Computed values

Calculations on Mn3Ru3BAs2 (space group P-6, No. 174) with r2SCAN (remark: the magnetic order is undecided) yield a net moment of 1.42 μB/atom. Calculations on Cs3AlO3 (space group P21/c) (gap: G0W0, wavelength: 589, thickness: 500) with r2SCAN with independent particles and G0W0's gap yield a spread of the onset of absorption between polarisations of 0.34 eV, an absorption coefficient at 589 nm of 0.00 per μm, an electronic permittivity by independent particles of 2.95 and a Abbe number of 43.7. With r2SCAN, we obtain for CsV3Pb4Bi (space group P6/mmm, No. 191) a density of 8.19 g/cm³, a cohesive energy of 3.15 eV/atom and a states at Fermi level of 0.461 per eV per atom. Calculations on MgB2C2 (space group Pnnm, No. 58) with AFQMC on cohesion (against r2SCAN) yield a correction by AFQMC to the cohesive energy of -0.17 eV per atom. Calculations on LiNi2H3 (space group C2/c) with r2SCAN yield a calculated band gap of 0.00 eV. Calculations on Bi6MgZr6F44 (space group F-43m, No. 216) with PBE0 yield a calculated band gap of 7.73 eV. With r2SCAN, we obtain for K3Au(CN)2 (space group P-3m1, No. 164) a calculated least direct gap of 3.02 eV. Calculations on KCr3S5 (space group P21/m, No. 11) with PBE yield a largest atomic moment of 2.55 μB, a magnetisation of 0.00 T and a lead of parallel spins over the best other order of -46 meV per magnetic atom. Calculations on Cu2PdF6 (space group P21/c, No. 14) with r2SCAN yield a volume of 12.2 Å³/atom. Calculations on Na2FeAuF6 (space group I4/mmm, No. 139) with r2SCAN+U yield an energy of formation of -2.15 eV/atom. Calculations on CuNiO2 (space group C2/m, No. 12) with r2SCAN yield an energy of formation of -0.95 eV/atom. With r2SCAN, we obtain for P3N5 (space group Pbam, No. 55) a bulk modulus of 250 GPa. As measured, P3N5 (Imm2) has a bulk modulus of 116 GPa (powder, synchrotron XRD in a diamond anvil cell to 32.6 GPa). With HSE06, we obtain for Cs3AsF6 (space group C2/m) a calculated least direct gap of 5.87 eV. With r2SCAN, we obtain for TiMo6Mn (space group I4/mmm, No. 139) an energy of formation of 0.00 eV/atom. Calculations on Tl2SbAsO6 (space group P-31c) with HSE06 yield a calculated least direct gap of 3.40 eV. With r2SCAN+rVV10, we obtain for MnAlSb2O6 (space group P1, No. 1) a density of 4.88 g/cm³, an energy above competing phases of 39 meV/atom and a cohesive energy of 5.05 eV/atom. With r2SCAN+U fit to orders, mean field, we obtain for NaMnPO4 (space group R-3, No. 148) (transition: Néel) a mean-field Néel temperature by the fit to orders of 316 K. With r2SCAN, we obtain for a (111) slab of HfIrPd2 (space group P4/mmm, No. 123) a work function of 4.76 eV. Calculations on BiC6F3 (space group P1, No. 1) (no spin) with r2SCAN+rVV10 yield a volume of 11.3 Å³/atom. With r2SCAN, we obtain for MgCr2Be3 (space group P63/mmc) a shear modulus of 86 GPa and a Young's modulus of 198 GPa. Calculations on WCoSi (space group Cmcm, No. 63) with PBE yield a net moment of 0.00 μB/atom. With r2SCAN, we obtain for frankdicksonite (BaF2) an energy of formation of -4.19 eV/atom. Experiment gives it a formation enthalpy of -286.9 kcal/mol, or -4.147 eV/atom (single crystal, 298 K). With r2SCAN, we obtain for TiTe2 (space group P42/mnm, No. 136) a volume of 28.7 Å³/atom. Experimentally, TiTe2 (P-3m1) has a volume of 26.76 Å³/atom (diffraction). With r2SCAN, we obtain for Li2ThO3 (space group Cmmm) a density of 5.98 g/cm³, an energy above competing phases of 125 meV/atom and a cohesive energy of 5.88 eV/atom.